[PBEsol] LiAg2In3O6 in C2/m, #12: volume = 14.4 Å³/atom
[PBEsol] Ga2Al3As5 in R3m, at 4 GPa: volume = 21.7 Å³/atom
[SCAN+rVV10] Ga2AlPAs2 in I-4m2, #119: volume = 21.8 Å³/atom
[HSE06] HfTi2V6Mn3 in Immm, -3.6% biaxial strain in the (001) plane: volume = 12.9 Å³/atom
[r2SCAN] CsCl-type TiRe: volume = 15.0 Å³/atom [measured: volume 15.16 Å³/atom (diffraction)]
[Stillinger-Weber (force field)] Zn2SSe in P3m1, #156: volume = 21.4 Å³/atom
[PBEsol] calcium metavanadate in C2/m, #12 (remark: doubtful: two programs disagree under PBEsol): volume = 14.9 Å³/atom
[MS-PBEl] Ca8SnGeP2 in I4/mmm, #139, external pressure of 1 GPa: volume = 30.0 Å³/atom
[HSE06] Zn4SSe2Te in Pmm2, #25: volume = 23.7 Å³/atom
[r2SCAN] Na2NiO2 in R-3m: volume = 14.3 Å³/atom [measured: Na2NiO2 (Cmc21): volume 11.84 Å³/atom (diffraction)]
[vdW-DF-cx] Ba2SrSb2 in P-3m1: volume = 41.7 Å³/atom
[PBEsol] AuNiO2 in P63/mmc: volume = 11.1 Å³/atom
[OFR2] Rb2ZnO2 in I4/mmm, #139: volume = 22.5 Å³/atom [measured: Rb2ZnO2 (P21/c): volume 21.15 Å³/atom (diffraction)]
[OFR2] rock-salt ZrN in Fm-3m: volume = 11.9 Å³/atom [measured: volume 11.99 Å³/atom (diffraction)]
[BLYP+D3] double perovskite Ba2LuBiO6: volume = 16.5 Å³/atom
[HSE06] Ba2SrO3 in Immm: volume = 19.8 Å³/atom
[WC] zinc blende SnGe: volume = 28.5 Å³/atom
[SevenNet-l3i5 (machine-learned potential)] CaCo2SiSb in Fmm2, #42: volume = 17.2 Å³/atom
[r2SCAN] TiNbAl2 in Pmn21, #31: volume = 16.4 Å³/atom
[GFN1-xTB (tight binding)] InGaN2 in P3m1, #156, uniaxial [0001] strain of -3%: volume = 14.8 Å³/atom
[PBEsol] Mg2PAs3 in Cmc21, #36: volume = 24.2 Å³/atom
[r2SCAN] antifluorite magnesium silicide: volume = 21.2 Å³/atom [measured: volume 21.22 Å³/atom (diffraction)]
[MACE-MPA-0 (machine-learned potential)] platinum manganese in Pmma, #51 (remark: not the ground state): volume = 15.1 Å³/atom [measured: MnPt (P4/mmm): volume 13.79 Å³/atom (diffraction)]
[vdW-DF-C09] La4BiSbO4 in Cmmm, #65: volume = 22.7 Å³/atom
[PET-OMAD-S (machine-learned potential)] AlB in R-3m, #166: volume = 10.6 Å³/atom
[SevenNet-0 (machine-learned potential)] InAlN2 in Pmc21: volume = 13.1 Å³/atom
[LDA] KScSe2 in R3m: volume = 24.5 Å³/atom
[r²SCAN+SOC] Li2AuAs in P63/mmc, #194: volume = 16.8 Å³/atom
[r2SCAN] NbVW2 in P4/mmm: volume = 15.6 Å³/atom
[TM] NbGa in Cmcm, #63: volume = 16.3 Å³/atom
[PBEsol] LiTlCl2 in Cmcm, #63: volume = 24.8 Å³/atom
[r²SCAN+rVV10] MnPd3 in R-3m: volume = 14.6 Å³/atom [measured: MnPd3 (I4/mmm): volume 14.83 Å³/atom (diffraction)]